| formula | space group | case | measured | functional | remark | energy of formation [eV/atom] |
|---|---|---|---|---|---|---|
| Ni2ZrSiGe | I4mm, No. 107 | (1+1) SL | - | SevenNet-l3i5 (machine-learned potential) | - | -0.71 |
| AlPtMg | P63/mmc, No. 194 | - | - | HSE | doubtful: it includes the strain energy of another functional's geometry | -0.91 |
| MgSiAsP | P-4, No. 81 | (2+2) SL | - | HSE | - | -0.45 |
| BiInCdSe | R3m, No. 160 | - | - | PET-OMat-S (machine-learned potential) | - | -0.26 |
| A15 niobium-germanium | Pm-3n, No. 223 | - | - | MS-B86bl | - | -0.34 |
| Sc2AgCuS4 | I-4, No. 82 | (1+1) SL | - | MACE-MPA-0 (machine-learned potential) | - | -1.12 |
| MnFeCo2Si2 | Pmc21 | 1 + 1 superlattice | - | r²SCAN | - | -0.38 |
| 2H-CuScO2 | - | - | - | r²SCAN | - | -2.62 |
| RhZr2 | I4/mmm, No. 139 | - | - | revTPSS | doubtful: it includes the strain energy of another functional's geometry | -0.55 |
| Al2RuCu | P4/mmm, No. 123 | (2+2) SL | - | PET-OMat-S (machine-learned potential) | - | -0.48 |
| Nb2Ti2C3 | C2/m, No. 12 | - | - | GGA-PBEsol | - | -0.79 |
| SiGeS4 | P21, No. 4 | - | - | r²SCAN+D3(BJ) | - | -0.65 |
| Ga6Ba2SiGe | Aem2, No. 39 | (2+2) SL | - | GGA-PBEsol | - | -0.42 |
| Al4Y6CdMg | P4/mmm, No. 123 | (2+2) SL | - | PET-OMat-S (machine-learned potential) | - | -0.37 |
| MoHf4 | C2/m, No. 12 | - | - | GGA-PBEsol | - | 0.03 |
| In2NaKAs2 | P21/m, No. 11 | (2+2) SL | - | r²SCAN | - | -0.54 |
| MgAlGaSe4 | P222 | 3 + 3 superlattice | - | HSE | - | -1.02 |
| L12 Pd3Ti | - | - | Pd3Ti (P63/mmc): formation enthalpy -260 kJ/mol | r²SCAN+SOC | doubtful: it includes the strain energy of another functional's geometry | -0.66 |
| Fe4Pt6CoNi | P4/mmm | 2 + 2 superlattice | - | PET-OMat-S (machine-learned potential) | - | -0.19 |